{"formula": "orthorhombic tridymite (SiO2)", "sg": "C2221", "xc": "PBEsol", "computed smallest direct gap [eV]": 5.615, "experimental value": "SiO2 (P42/mnm): optical gap = 8.75 eV (single crystal, 290 K, optical absorption threshold)"}
{"formula": "BeZn₃S₂Se₂", "sg": "Pm", "xc": "HISS", "transverse speed of sound in a polycrystal [km/s]": 2.917, "elastic Debye temperature [K]": 358.6}
{"formula": "AuInAg", "sg": "R3̄m", "xc": "MACE-MPA-0 (machine-learned potential)", "lowest optical phonon at the zone centre (negative if imaginary) [cm⁻¹]": 18.14}
{"formula": "K₂PtP₂", "sg": "Cmcm", "xc": "HSE06", "computed smallest direct gap [eV]": 1.581}